Relaxed structures from a DFT study of interstitial Mo in WS2 (P63/mmc)

They can include metastable forms and reference structures, such as a clean host or a free molecule. Learned potentials proposed many of the starting structures, and made any amorphous part.

A periodic cell (MoS36W18, net moment 2 μB), relaxed in DD-RSH-CAM:
55
Lattice="9.5115 0 0 4.7557 8.2372 0 0 0 12.4942" pbc="T T T"
Mo 3.157 1.825 0.425
S 1.553 0.9 1.718
S 4.768 0.917 1.717
S 7.927 0.928 1.678
S 3.176 3.673 1.713
S 6.333 3.659 1.677
S 9.529 3.66 1.684
S 4.763 6.404 1.677
S 7.932 6.423 1.683
S 11.1 6.408 1.672
W 6.346 1.831 3.237
W 9.492 1.829 3.245
W 4.756 4.58 3.236
W 7.923 4.573 3.214
W 11.09 4.589 3.244
W 6.33 7.304 3.243
W 9.52 7.306 3.242
W 12.679 7.32 3.219
W 3.163 1.822 3.332
S 1.555 0.898 4.809
S 4.784 0.9 4.805
S 7.921 0.903 4.785
S 3.172 3.69 4.805
S 6.357 3.671 4.779
S 9.502 3.672 4.781
S 4.742 6.41 4.784
S 7.931 6.396 4.779
S 11.115 6.417 4.785
S 3.17 1.83 7.681
S 6.371 1.844 7.704
S 9.486 1.839 7.71
S 4.784 4.591 7.706
S 7.927 4.576 7.737
S 11.067 4.59 7.705
S 6.334 7.294 7.708
S 9.512 7.288 7.703
S 12.68 7.319 7.737
W 1.565 0.903 9.216
W 4.791 0.898 9.206
W 3.174 3.702 9.209
W 7.93 0.923 9.279
W 6.344 3.662 9.276
W 9.519 3.66 9.277
W 4.764 6.406 9.278
W 7.928 6.417 9.275
W 11.092 6.404 9.275
S 3.181 1.835 10.671
S 6.318 1.817 10.815
S 9.53 1.817 10.818
S 4.736 4.561 10.815
S 7.925 4.576 10.827
S 11.113 4.563 10.816
S 6.339 7.341 10.817
S 9.509 7.342 10.814
S 12.677 7.318 10.828

A periodic cell (MoS36W18, charge -1, net moment 1 μB), relaxed in DD-RSH-CAM with forces of up to 0.11 eV/Å left:
55
Lattice="9.5115 0 0 4.7557 8.2372 0 0 0 12.4942" pbc="T T T"
Mo 3.11 1.781 0.443
S 1.496 0.878 1.667
S 4.775 0.944 1.687
S 7.921 0.931 1.68
S 3.196 3.648 1.683
S 6.34 3.662 1.672
S 9.534 3.656 1.681
S 4.758 6.396 1.674
S 7.931 6.432 1.678
S 11.106 6.409 1.667
W 6.349 1.839 3.24
W 9.488 1.823 3.249
W 4.761 4.575 3.234
W 7.928 4.577 3.208
W 11.1 4.582 3.234
W 6.318 7.311 3.237
W 9.524 7.321 3.23
W 12.679 7.321 3.219
W 3.168 1.818 3.324
S 1.562 0.903 4.801
S 4.787 0.903 4.797
S 7.92 0.904 4.791
S 3.175 3.687 4.795
S 6.366 3.68 4.777
S 9.508 3.679 4.774
S 4.744 6.409 4.781
S 7.936 6.406 4.766
S 11.112 6.415 4.773
S 3.172 1.833 7.689
S 6.372 1.845 7.706
S 9.489 1.84 7.714
S 4.787 4.589 7.711
S 7.929 4.576 7.747
S 11.065 4.588 7.712
S 6.335 7.296 7.712
S 9.512 7.288 7.708
S 12.68 7.319 7.743
W 1.569 0.906 9.222
W 4.792 0.9 9.211
W 3.175 3.702 9.218
W 7.929 0.927 9.284
W 6.343 3.658 9.283
W 9.522 3.655 9.284
W 4.767 6.405 9.283
W 7.926 6.424 9.282
W 11.088 6.403 9.278
S 3.192 1.843 10.712
S 6.313 1.815 10.824
S 9.535 1.813 10.829
S 4.736 4.56 10.823
S 7.924 4.577 10.833
S 11.115 4.563 10.823
S 6.338 7.349 10.826
S 9.51 7.345 10.82
S 12.676 7.318 10.829

A periodic cell (MoS36W18, charge -2, net moment 2 μB), relaxed in DD-RSH-CAM with forces of up to 0.11 eV/Å left:
55
Lattice="9.5115 0 0 4.7557 8.2372 0 0 0 12.4942" pbc="T T T"
Mo 3.126 1.792 0.453
S 1.448 0.854 1.62
S 4.817 0.928 1.654
S 7.916 0.933 1.692
S 3.201 3.681 1.655
S 6.343 3.664 1.681
S 9.528 3.659 1.681
S 4.754 6.39 1.683
S 7.931 6.426 1.676
S 11.107 6.406 1.674
W 4.767 4.571 3.25
W 7.931 4.58 3.22
W 11.099 4.575 3.239
W 6.324 7.311 3.237
W 9.519 7.321 3.233
W 12.678 7.32 3.225
W 3.169 1.819 3.278
W 6.348 1.848 3.257
W 9.491 1.829 3.252
S 1.583 0.914 4.786
S 4.763 0.912 4.788
S 7.924 0.906 4.796
S 3.173 3.663 4.787
S 6.37 3.683 4.794
S 9.507 3.674 4.781
S 4.75 6.414 4.786
S 7.932 6.41 4.771
S 11.104 6.412 4.776
S 3.172 1.833 7.689
S 6.371 1.847 7.706
S 9.487 1.84 7.712
S 4.788 4.587 7.712
S 7.932 4.577 7.75
S 11.067 4.587 7.713
S 6.333 7.295 7.707
S 9.513 7.29 7.708
S 12.679 7.319 7.745
W 1.567 0.904 9.217
W 4.788 0.901 9.211
W 3.174 3.697 9.217
W 7.928 0.927 9.284
W 6.343 3.658 9.283
W 9.526 3.652 9.286
W 4.769 6.405 9.283
W 7.925 6.429 9.281
W 11.088 6.402 9.279
S 3.18 1.834 10.74
S 6.309 1.816 10.825
S 9.54 1.809 10.831
S 4.734 4.558 10.824
S 7.927 4.58 10.832
S 11.119 4.56 10.825
S 12.677 7.318 10.831
S 6.338 7.355 10.829
S 9.509 7.351 10.822

A periodic cell (MoS36W18, charge -3, net moment 1 μB), relaxed in DD-RSH-CAM:
55
Lattice="9.5115 0 0 4.7557 8.2372 0 0 0 12.4942" pbc="T T T"
Mo 3.145 1.832 0.466
S 1.514 0.869 1.608
S 4.8 0.91 1.633
S 3.194 3.722 1.614
S 7.93 0.937 1.692
S 6.335 3.66 1.669
S 9.536 3.656 1.677
S 4.769 6.4 1.684
S 7.936 6.429 1.679
S 11.099 6.402 1.689
W 6.336 1.845 3.242
W 4.758 4.571 3.24
W 7.926 4.575 3.215
W 6.337 7.305 3.249
W 12.679 7.315 3.223
W 3.162 1.82 3.269
W 9.5 1.841 3.259
W 11.089 4.573 3.258
W 9.51 7.308 3.254
S 1.581 0.913 4.786
S 4.756 0.913 4.782
S 7.916 0.901 4.784
S 3.171 3.656 4.785
S 6.357 3.674 4.783
S 9.495 3.671 4.786
S 4.741 6.407 4.785
S 7.926 6.394 4.78
S 11.114 6.414 4.786
S 3.171 1.832 7.69
S 9.486 1.839 7.708
S 6.371 1.85 7.705
S 4.787 4.584 7.713
S 11.067 4.586 7.713
S 6.33 7.293 7.703
S 9.516 7.288 7.706
S 12.679 7.32 7.747
S 7.934 4.579 7.755
W 1.562 0.898 9.215
W 4.79 0.896 9.21
W 3.171 3.696 9.22
W 7.926 0.931 9.285
W 9.531 3.646 9.287
W 6.342 3.657 9.284
W 4.771 6.402 9.283
W 7.923 6.438 9.282
W 11.086 6.399 9.278
S 3.176 1.825 10.757
S 6.305 1.818 10.83
S 9.542 1.805 10.836
S 4.733 4.555 10.829
S 7.929 4.584 10.831
S 11.121 4.559 10.831
S 12.676 7.319 10.832
S 6.335 7.359 10.835
S 9.51 7.353 10.826

A periodic cell (MoS36W18, charge +4), relaxed in DD-RSH-CAM:
55
Lattice="9.5115 0 0 4.7557 8.2372 0 0 0 12.4942" pbc="T T T"
Mo 0.035 0.026 0.042
S 4.749 0.915 1.643
S 7.918 0.924 1.631
S 3.167 3.669 1.635
S 6.345 3.673 1.632
S 1.608 0.865 1.682
S 9.515 3.675 1.658
S 4.807 6.434 1.675
S 7.933 6.408 1.675
S 11.089 6.41 1.657
W 3.172 1.839 3.185
W 6.331 1.835 3.175
W 9.505 1.837 3.198
W 4.75 4.56 3.184
W 7.919 4.569 3.207
W 11.101 4.575 3.202
W 9.508 7.329 3.209
W 12.668 7.317 3.202
W 6.365 7.302 3.257
S 4.762 0.943 4.741
S 7.918 0.925 4.735
S 3.181 3.666 4.743
S 6.327 3.653 4.739
S 9.514 3.656 4.746
S 1.595 0.939 4.755
S 4.744 6.394 4.754
S 7.956 6.394 4.779
S 11.104 6.415 4.752
S 3.157 1.822 7.848
S 6.314 1.847 7.807
S 9.53 1.844 7.839
S 4.755 4.578 7.839
S 7.944 4.587 7.846
S 11.09 4.574 7.846
S 9.509 7.3 7.848
S 12.675 7.3 7.827
S 6.353 7.317 7.857
W 7.903 0.935 9.325
W 1.594 0.917 9.406
W 4.761 0.917 9.381
W 3.172 3.667 9.389
W 6.356 3.669 9.38
W 9.519 3.683 9.408
W 4.762 6.397 9.384
W 7.942 6.402 9.412
W 11.099 6.404 9.401
S 3.183 1.833 10.934
S 6.34 1.831 10.914
S 9.443 1.816 10.913
S 4.759 4.564 10.932
S 9.523 7.326 10.944
S 12.679 7.377 10.908
S 7.925 4.566 10.958
S 11.106 4.577 10.954
S 6.35 7.286 10.957

A periodic cell (MoS36W18, charge -4), relaxed in DD-RSH-CAM:
55
Lattice="9.5115 0 0 4.7557 8.2372 0 0 0 12.4942" pbc="T T T"
Mo 3.153 1.823 0.481
S 1.48 0.859 1.57
S 4.838 0.888 1.587
S 3.188 3.738 1.59
S 7.923 0.945 1.698
S 6.34 3.662 1.666
S 9.529 3.657 1.672
S 4.771 6.396 1.695
S 7.932 6.426 1.675
S 11.097 6.403 1.699
W 3.165 1.829 3.227
W 7.928 4.578 3.221
W 12.678 7.32 3.225
W 9.501 1.849 3.26
W 6.33 1.859 3.254
W 4.772 4.558 3.251
W 11.084 4.564 3.256
W 6.35 7.3 3.26
W 9.496 7.305 3.259
S 1.601 0.923 4.773
S 4.736 0.92 4.774
S 7.916 0.904 4.787
S 3.171 3.644 4.777
S 6.364 3.676 4.797
S 9.495 3.669 4.79
S 4.742 6.408 4.786
S 7.925 6.393 4.789
S 11.112 6.413 4.783
S 3.172 1.831 7.692
S 9.483 1.837 7.707
S 6.369 1.851 7.708
S 4.788 4.584 7.716
S 11.069 4.586 7.715
S 6.328 7.295 7.698
S 9.517 7.29 7.707
S 12.677 7.32 7.75
S 7.937 4.58 7.76
W 1.562 0.895 9.214
W 4.785 0.895 9.213
W 3.169 3.694 9.221
W 7.926 0.929 9.286
W 9.537 3.64 9.289
W 6.344 3.657 9.285
W 4.772 6.405 9.284
W 7.92 6.446 9.28
W 11.084 6.399 9.28
S 3.166 1.827 10.785
S 6.303 1.818 10.832
S 9.548 1.801 10.842
S 4.734 4.556 10.829
S 7.934 4.586 10.829
S 11.124 4.556 10.836
S 12.677 7.319 10.836
S 6.338 7.365 10.841
S 9.507 7.357 10.831

A periodic cell (MoS36W18, charge +6), relaxed in DD-RSH-CAM with forces of up to 0.12 eV/Å left:
55
Lattice="9.5115 0 0 4.7557 8.2372 0 0 0 12.4942" pbc="T T T"
Mo 14.093 8.193 0.188
S 1.611 0.854 1.637
S 4.751 0.878 1.631
S 7.876 0.977 1.649
S 3.171 3.62 1.625
S 6.354 3.635 1.62
S 9.516 3.637 1.643
S 4.847 6.331 1.629
S 11.08 6.359 1.626
S 7.944 6.36 1.652
W 12.697 7.284 3.114
W 3.176 1.798 3.176
W 6.306 1.818 3.181
W 9.518 1.805 3.19
W 4.758 4.51 3.168
W 7.923 4.531 3.197
W 11.1 4.533 3.178
W 6.368 7.271 3.219
W 9.511 7.287 3.187
S 1.597 0.891 4.737
S 4.757 0.89 4.736
S 7.927 0.875 4.703
S 3.181 3.631 4.728
S 6.331 3.629 4.744
S 9.525 3.622 4.736
S 4.748 6.371 4.713
S 11.137 6.39 4.703
S 7.947 6.368 4.751
S 3.174 1.83 7.84
S 6.338 1.836 7.837
S 4.762 4.562 7.832
S 9.518 1.847 7.864
S 7.956 4.592 7.871
S 11.073 4.579 7.861
S 6.356 7.32 7.865
S 9.505 7.295 7.855
S 12.67 7.314 7.859
W 1.612 0.934 9.382
W 4.764 0.907 9.38
W 7.916 0.942 9.37
W 3.173 3.675 9.383
W 6.368 3.678 9.385
W 9.521 3.669 9.428
W 4.769 6.382 9.363
W 7.941 6.416 9.423
W 11.092 6.404 9.406
S 3.183 1.837 10.923
S 6.332 1.838 10.921
S 4.762 4.565 10.927
S 12.709 7.323 10.915
S 9.511 1.792 10.965
S 7.922 4.582 10.965
S 11.109 4.578 10.951
S 6.295 7.34 10.959
S 9.517 7.33 10.954

A periodic cell (MoS36W18, charge +4, net moment 2 μB), relaxed in DD-RSH-CAM:
55
Lattice="9.5115 0 0 4.7557 8.2372 0 0 0 12.4942" pbc="T T T"
S 4.757 0.916 1.619
S 3.169 3.668 1.617
S 6.35 3.67 1.609
S 9.514 3.673 1.636
S 7.933 6.409 1.639
S 11.095 6.41 1.641
S 1.581 0.912 1.658
S 7.931 0.915 1.65
S 4.757 6.421 1.657
W 3.185 1.843 3.167
W 6.321 1.844 3.166
W 9.506 1.85 3.206
W 4.755 4.553 3.165
W 7.918 4.573 3.182
W 11.097 4.574 3.183
W 6.352 7.31 3.211
W 9.507 7.327 3.185
W 12.662 7.313 3.21
S 1.603 0.932 4.725
S 4.76 0.938 4.723
S 7.911 0.933 4.727
S 3.185 3.662 4.723
S 6.331 3.66 4.723
S 9.513 3.676 4.737
S 4.757 6.391 4.73
S 7.937 6.406 4.74
S 11.09 6.407 4.741
S 3.177 1.83 7.747
S 6.329 1.831 7.748
S 9.51 1.846 7.758
S 4.754 4.561 7.751
S 7.935 4.577 7.765
S 11.081 4.575 7.765
S 6.355 7.304 7.761
S 9.507 7.299 7.764
S 12.663 7.305 7.762
W 1.604 0.924 9.278
W 4.76 0.91 9.302
W 7.915 0.927 9.277
W 3.17 3.663 9.304
W 6.349 3.664 9.306
W 9.512 3.684 9.323
W 4.761 6.387 9.282
W 7.946 6.393 9.322
W 11.082 6.394 9.321
S 3.172 1.827 10.847
S 6.334 1.828 10.849
S 9.51 1.817 10.831
S 6.335 7.322 10.838
S 12.686 7.325 10.83
S 4.753 4.565 10.851
S 7.917 4.568 10.879
S 11.098 4.569 10.87
S 9.509 7.321 10.868
Mo 9.511 0 12.491

A periodic cell (MoS36W18, charge +6, net moment 2 μB), relaxed in DD-RSH-CAM:
55
Lattice="9.5115 0 0 4.7557 8.2372 0 0 0 12.4942" pbc="T T T"
Mo 4.758 8.218 0.046
S 1.582 0.881 1.722
S 4.762 0.88 1.688
S 7.939 0.877 1.72
S 3.172 3.628 1.686
S 6.353 3.629 1.678
S 9.517 3.636 1.712
S 4.757 6.383 1.708
S 7.94 6.369 1.712
S 11.095 6.369 1.715
W 3.188 1.802 3.232
W 6.323 1.804 3.231
W 4.758 4.52 3.227
W 7.913 4.529 3.249
W 9.509 1.813 3.275
W 11.105 4.53 3.251
W 6.356 7.269 3.269
W 9.51 7.296 3.252
W 12.662 7.269 3.272
S 1.608 0.89 4.78
S 4.764 0.902 4.785
S 7.916 0.891 4.783
S 3.196 3.622 4.781
S 6.33 3.62 4.78
S 9.518 3.638 4.798
S 4.763 6.354 4.782
S 7.939 6.37 4.795
S 11.095 6.37 4.799
S 3.177 1.834 7.783
S 6.332 1.834 7.786
S 9.509 1.85 7.8
S 4.754 4.565 7.783
S 7.942 4.583 7.803
S 11.075 4.582 7.801
S 6.356 7.313 7.799
S 9.508 7.301 7.797
S 12.663 7.313 7.801
W 1.609 0.935 9.309
W 4.761 0.908 9.33
W 7.916 0.935 9.311
W 3.166 3.674 9.331
W 6.358 3.675 9.332
W 4.763 6.39 9.306
W 11.084 6.402 9.35
W 9.514 3.684 9.356
W 7.948 6.399 9.351
S 3.177 1.835 10.866
S 6.332 1.835 10.869
S 9.513 1.819 10.874
S 4.755 4.568 10.869
S 7.919 4.575 10.904
S 11.099 4.575 10.896
S 6.332 7.327 10.861
S 9.51 7.323 10.894
S 12.691 7.324 10.858

A periodic cell (MoS36W18, charge +2, net moment 2 μB), relaxed in DD-RSH-CAM:
55
Lattice="9.5115 0 0 4.7557 8.2372 0 0 0 12.4942" pbc="T T T"
S 4.752 0.881 1.616
S 3.165 3.634 1.606
S 6.347 3.639 1.608
S 9.511 3.623 1.633
S 7.92 6.379 1.649
S 11.1 6.38 1.635
S 1.566 0.828 1.688
S 7.937 0.88 1.663
S 4.791 6.426 1.68
W 3.175 1.807 3.158
W 6.32 1.809 3.161
W 9.506 1.807 3.214
W 4.749 4.53 3.154
W 7.924 4.537 3.18
W 11.094 4.538 3.172
W 9.508 7.288 3.182
W 12.666 7.28 3.212
W 6.362 7.267 3.26
S 4.755 0.9 4.72
S 7.903 0.897 4.737
S 3.18 3.63 4.714
S 6.326 3.626 4.718
S 9.516 3.64 4.738
S 11.087 6.366 4.739
S 1.608 0.907 4.751
S 4.744 6.345 4.752
S 7.964 6.353 4.76
S 3.179 1.835 7.742
S 6.302 1.848 7.72
S 9.523 1.856 7.729
S 4.751 4.561 7.742
S 6.363 7.304 7.744
S 12.658 7.294 7.73
S 7.941 4.575 7.762
S 11.087 4.571 7.766
S 9.511 7.3 7.761
W 7.905 0.934 9.22
W 1.601 0.921 9.268
W 4.759 0.913 9.299
W 3.173 3.663 9.309
W 6.343 3.663 9.3
W 9.517 3.671 9.327
W 4.761 6.394 9.266
W 7.946 6.392 9.319
W 11.092 6.394 9.322
S 3.167 1.821 10.846
S 6.347 1.822 10.832
S 9.476 1.775 10.801
S 4.756 4.578 10.848
S 6.33 7.321 10.818
S 12.701 7.373 10.791
S 7.92 4.562 10.872
S 11.102 4.566 10.874
S 9.515 7.32 10.864
Mo 4.753 8.216 12.487

A periodic cell (MoS36W18, net moment 4 μB), relaxed in DD-RSH-CAM with forces of up to 0.15 eV/Å left:
55
Lattice="9.5115 0 0 4.7557 8.2372 0 0 0 12.4942" pbc="T T T"
Mo 3.197 1.862 0.426
S 1.481 0.86 1.662
S 4.84 0.899 1.694
S 7.917 0.927 1.706
S 3.197 3.739 1.703
S 6.34 3.663 1.698
S 9.52 3.663 1.692
S 4.756 6.394 1.702
S 7.93 6.412 1.688
S 11.098 6.404 1.69
W 7.926 4.575 3.236
W 12.673 7.314 3.239
W 3.154 1.819 3.255
W 9.496 1.835 3.256
W 6.347 1.851 3.271
W 4.778 4.574 3.272
W 11.079 4.581 3.259
W 6.334 7.304 3.251
W 9.511 7.302 3.253
S 1.583 0.912 4.791
S 4.745 0.914 4.79
S 7.927 0.905 4.801
S 3.168 3.652 4.792
S 6.365 3.675 4.813
S 9.501 3.664 4.798
S 4.75 6.416 4.801
S 7.923 6.401 4.793
S 11.099 6.41 4.796
S 3.171 1.83 7.676
S 6.366 1.844 7.702
S 9.478 1.843 7.696
S 4.779 4.587 7.704
S 7.93 4.578 7.735
S 11.077 4.59 7.704
S 6.333 7.286 7.694
S 9.517 7.293 7.701
S 12.68 7.32 7.732
W 1.552 0.895 9.193
W 4.79 0.9 9.209
W 3.175 3.695 9.214
W 7.928 0.924 9.271
W 6.345 3.664 9.273
W 9.523 3.66 9.271
W 4.764 6.405 9.271
W 7.93 6.419 9.269
W 11.096 6.406 9.273
S 3.15 1.809 10.648
S 6.322 1.822 10.811
S 9.531 1.815 10.806
S 4.741 4.564 10.812
S 7.93 4.579 10.822
S 11.112 4.565 10.814
S 6.338 7.344 10.806
S 9.512 7.34 10.811
S 12.681 7.321 10.824

A periodic cell (MoS36W18, charge -2), relaxed in DD-RSH-CAM:
55
Lattice="9.5115 0 0 4.7557 8.2372 0 0 0 12.4942" pbc="T T T"
Mo 3.139 1.827 0.456
S 3.186 3.685 1.648
S 1.547 0.895 1.651
S 4.77 0.925 1.662
S 7.931 0.932 1.681
S 6.326 3.656 1.666
S 9.542 3.657 1.681
S 4.77 6.404 1.676
S 7.937 6.433 1.682
S 11.102 6.407 1.675
W 6.337 1.83 3.228
W 9.496 1.828 3.249
W 4.747 4.577 3.228
W 7.922 4.57 3.204
W 6.328 7.309 3.244
W 9.522 7.309 3.247
W 12.68 7.316 3.22
W 3.165 1.818 3.321
W 11.096 4.588 3.251
S 1.56 0.902 4.796
S 4.78 0.901 4.792
S 7.915 0.901 4.781
S 3.171 3.681 4.794
S 6.353 3.67 4.766
S 9.499 3.673 4.774
S 4.739 6.406 4.781
S 7.931 6.392 4.769
S 11.12 6.419 4.785
S 3.171 1.832 7.692
S 6.371 1.849 7.705
S 9.488 1.841 7.711
S 4.789 4.585 7.711
S 11.065 4.587 7.711
S 6.332 7.294 7.709
S 9.514 7.287 7.707
S 12.68 7.32 7.745
S 7.932 4.578 7.751
W 1.563 0.901 9.221
W 4.793 0.897 9.211
W 3.172 3.702 9.218
W 7.928 0.931 9.284
W 9.527 3.65 9.287
W 6.342 3.656 9.285
W 4.769 6.401 9.282
W 7.925 6.431 9.284
W 11.087 6.4 9.277
S 3.182 1.833 10.733
S 6.308 1.816 10.829
S 9.537 1.809 10.834
S 4.734 4.555 10.827
S 7.926 4.58 10.833
S 11.119 4.56 10.827
S 9.512 7.349 10.823
S 12.677 7.319 10.83
S 6.333 7.352 10.83

A periodic cell (MoS36W18, charge -1, net moment 3 μB), relaxed in DD-RSH-CAM with forces of up to 0.15 eV/Å left:
55
Lattice="9.5115 0 0 4.7557 8.2372 0 0 0 12.4942" pbc="T T T"
Mo 3.183 1.842 0.429
S 1.514 0.879 1.679
S 4.816 0.896 1.686
S 7.922 0.927 1.687
S 3.18 3.715 1.686
S 6.338 3.662 1.69
S 9.522 3.662 1.687
S 4.757 6.4 1.685
S 7.929 6.415 1.685
S 11.101 6.407 1.679
W 9.492 1.832 3.25
W 7.926 4.576 3.229
W 11.09 4.585 3.248
W 6.331 7.302 3.247
W 9.516 7.306 3.245
W 12.677 7.321 3.227
W 3.165 1.823 3.283
W 6.346 1.835 3.255
W 4.76 4.578 3.252
S 1.577 0.91 4.794
S 4.758 0.909 4.795
S 7.924 0.906 4.795
S 3.168 3.664 4.796
S 6.36 3.674 4.796
S 9.501 3.666 4.789
S 4.746 6.413 4.792
S 7.925 6.4 4.786
S 11.107 6.414 4.79
S 3.17 1.831 7.678
S 6.369 1.845 7.704
S 9.484 1.84 7.707
S 4.785 4.589 7.707
S 7.929 4.576 7.739
S 11.069 4.589 7.706
S 6.334 7.291 7.703
S 9.514 7.29 7.702
S 12.68 7.32 7.738
W 1.565 0.901 9.208
W 4.784 0.9 9.206
W 3.172 3.695 9.209
W 7.928 0.924 9.278
W 6.344 3.662 9.275
W 9.522 3.659 9.277
W 4.766 6.405 9.278
W 7.928 6.42 9.274
W 11.092 6.404 9.274
S 3.164 1.825 10.699
S 6.312 1.817 10.816
S 9.535 1.813 10.817
S 4.734 4.559 10.815
S 7.928 4.578 10.826
S 11.118 4.561 10.816
S 6.34 7.348 10.816
S 9.508 7.347 10.814
S 12.679 7.319 10.827

A periodic cell (MoS36W18, charge +1, net moment 1 μB), relaxed in DD-RSH-CAM:
55
Lattice="9.5115 0 0 4.7557 8.2372 0 0 0 12.4942" pbc="T T T"
S 4.752 0.875 1.61
S 3.162 3.629 1.609
S 6.351 3.635 1.613
S 11.107 6.381 1.639
S 1.502 0.838 1.709
S 7.998 0.89 1.691
S 9.511 3.609 1.652
S 4.793 6.437 1.686
S 7.91 6.382 1.652
W 3.168 1.793 3.152
W 6.325 1.796 3.157
W 4.749 4.529 3.154
W 7.929 4.542 3.19
W 11.092 4.539 3.18
W 9.507 7.286 3.18
W 12.67 7.281 3.222
W 9.505 1.825 3.278
W 6.36 7.268 3.275
S 4.755 0.895 4.713
S 3.183 3.62 4.71
S 6.326 3.62 4.714
S 11.085 6.367 4.742
S 1.622 0.902 4.776
S 7.888 0.89 4.761
S 9.518 3.672 4.768
S 4.743 6.338 4.758
S 7.967 6.357 4.767
S 3.182 1.834 7.739
S 6.299 1.844 7.713
S 9.524 1.863 7.722
S 4.748 4.529 7.712
S 6.378 7.311 7.72
S 12.645 7.299 7.705
S 7.941 4.581 7.766
S 11.084 4.58 7.77
S 9.511 7.305 7.767
W 7.907 0.933 9.205
W 4.762 6.375 9.202
W 1.597 0.92 9.258
W 4.76 0.915 9.3
W 3.175 3.661 9.301
W 6.338 3.658 9.291
W 9.518 3.671 9.326
W 7.941 6.404 9.324
W 11.099 6.408 9.329
S 3.159 1.82 10.842
S 6.356 1.819 10.828
S 9.474 1.764 10.794
S 4.756 4.592 10.828
S 6.269 7.31 10.79
S 12.766 7.364 10.771
S 7.915 4.566 10.867
S 11.105 4.572 10.871
S 9.514 7.326 10.87
Mo 4.753 8.217 12.487
